Hg5CdS3Se3 in P3m1 (constrained to the Hg5ZnS3Se3 lattice) was studied in N12, where its calculated bandgap equals 0.0 eV.
Within r2SCAN, Hf6Co4Cu5Au in Amm2 (at a pressure of 4 GPa) is found to have a DOS near EF (about ±0.4 eV) of 0.673 states/eV per atom.
Within PBEsol, HfTiCoIn in P4mm is found to have an element-resolved orbital moment for the most magnetic element of 0.024 μ_B.
Within rMS-RPBEl, CrAl in Fd-3m (+3% biaxial strain in the (110) plane, other dimensions held) is found to have a calculated smallest direct gap of 0.782 eV.
Al4BAs3Sb2 in Cm was studied in PBEsol, where its softest optical mode frequency at q = 0 (negative if unstable) equals 62.90 1/cm.
Within PBEsol, MnCoF6 in R-3 (remark: not the ground state) is found to have a VRH shear modulus G of 34.82 GPa, a VRH-averaged elastic modulus E of 75.04 GPa, a stiffness matrix element C11 of 66.45 GPa, a stiffness matrix element C12 of -15.97 GPa, a stiffness matrix element C13 of 26.67 GPa and a stiffness matrix element C33 of 98.44 GPa.
Within PET-MAD-S 1.6 (machine-learned potential), NbGaF3 in Pm-3m is found to have an E_form of -1.8 eV per atom.
CdSn3O4 in I4mm (at a pressure of 2 GPa) was studied in HSE06+D3, where its calculated bandgap equals 0.7 eV.
Sc3YN2 in P6_3/mmc was studied in PBEsol, where its average volume per atom equals 16 A^3/atom.
Within PBEsol, MgGeO3 in R3 (-1.2% biaxial strain in the (0001) plane) (remark: doubtful) is found to have a mh* (harmonic average over directions) of 2.384 m0.
Y2Ni2CGe2 in C2/m (at a pressure of 12 GPa) was studied in PBEsol, where its average volume per atom equals 15 A^3/atom.
Ag2HgBr2I2 in P1 was studied in optB88-vdW, where its electron band mass equals 0.23 m0.
Sn2AsTeSe3 in C2 was studied in r2SCAN, where its average As-site bond length (6 nearest neighbors) equals 2.862 angstrom.
Within LDA, Ag7Sn in Fmmm is found to have a DOS near EF (about ±0.2 eV) of 0.261 states/eV per atom.
Al3B3N3SbP2 in P31m (+1.5% biaxial strain in the (0001) plane) was studied in DD-r2SCANH, where its calculated bandgap equals 1.4 eV.
Within r2SCAN+D3(BJ), monoclinic benzene (C6H6) in P2_1/c (remark: without LO-TO splitting) is found to have a highest optical phonon frequency at Γ of 3194 1/cm.
Within HSE06, Pd2CuGa in P4/mmm is found to have an average volume per atom of 14 A^3/atom.
UCu2Si2 in I4/mmm was studied in optB88-vdW, where its net magnetization equals 0.0 μB/atom. Experimentally, it has a saturation moment per atom of 0.31 μB (single crystal, 4.2 K, magnetisation).
Sc4AsSe3 in Cmmm was studied in WC, where its DOS near EF (about ±0.2 eV) equals 0.504 states/eV per atom.
Within r2SCAN, Ba2Pd6GaAs in R-3m (-0.5% uniaxial strain parallel to [0001]) is found to have a length of lattice vector a of 6.678 angstrom, a lattice parameter c of 17.00 angstrom, a density of 8.027 g cm⁻³, an average distance from each atom to its closest neighbor of 2.620 angstrom, a shortest Ga–neighbor distance in the first coordination shell of 2.502 angstrom and a longest Ga bond length in the first coordination shell of 2.502 angstrom.
Co3Al2 in R-3m (-1.6% uniaxial strain along [0001]) was studied in r2SCAN, where its DOS near EF (about ±0.2 eV) equals 0.527 states/eV per atom, its spin polarization P close to the Fermi level equals -30.98 %, its maximum site-projected spin moment equals 1.242 μ_B, its E_strained − E_unstrained equals 2.856 meV per atom and its σ (uniaxial, tension positive) equals -4.544 GPa.
Within PET-OMat-S (machine-learned potential), La3Ru2Ge3 in C2/m (on the lattice of La3Ru2Sn3) is found to have a VRH shear modulus G of 26.72 GPa, a VRH-averaged elastic modulus E of 64.74 GPa, a Poisson's ratio from the Hill-averaged bulk and shear moduli of 0.211, a longitudinal wave speed cL in a polycrystal of 3.327 km s⁻¹, a S-wave velocity of the polycrystalline material of 2.013 km s⁻¹ and a Debye temperature from elastic wave velocities of 222.6 K.
Within PET-OMAD-S (machine-learned potential), Sn4ZnTe5 in I4 is found to have a stiffness matrix element C44 of 11.32 GPa, a Poisson's ratio from the Hill-averaged bulk and shear moduli of 0.291, a longitudinal wave speed cL in a polycrystal of 3.152 km s⁻¹, a S-wave velocity of the polycrystalline material of 1.712 km s⁻¹ and a Debye temperature from elastic wave velocities of 184.3 K.
Fe5CoNi in R3m was studied in PBEsol+DMFT, where its largest long-lived d-shell local moment in the paramagnetic state equals 0.969 μ_B, its largest instantaneous d-shell magnetic moment equals 2.039 μ_B and its mass enhancement m*/m equals 2.008.
Within HSE06+D3(BJ), WMo2TiSe8 in P3m1 (+3.6% uniaxial strain parallel to [11-20]) is found to have a calculated bandgap of 0.0 eV.
Ta2W3Nb2 in R-3m was studied in PET-OMat-S (machine-learned potential) (remark: without LO-TO splitting), where its highest optical phonon frequency at Γ equals 215 1/cm.
Within rVV10, WS3 in P-1 is found to have a DOS near EF (about ±0.4 eV) of 0.288 states/eV per atom.
Within HSE06, OsIn3 in P42/mnm (remark: without LO-TO splitting) is found to have a highest optical phonon frequency at Γ of 234 1/cm.
InAl4As4Sb in I-4m2 (+2.4% isotropic strain within the (001) plane) was studied in HSE06, where its calculated bandgap equals 1.6 eV.
Nb2Re2Se5Te3 in P3m1 (on the lattice of Pt2Re2Se5Te3) was studied in rev-vdW-DF2, where its average distance from each atom to its closest neighbor equals 2.628 angstrom and its average Nb-site bond length (6 nearest neighbors) equals 2.657 angstrom.
CoIr3 in Pm-3m was studied in r2SCAN, where its average volume per atom equals 13 A^3/atom.
Within r2SCAN+SOC, LaPdPb2 in Cmcm is found to have a DOS near EF (about ±0.2 eV) of 0.408 states/eV per atom.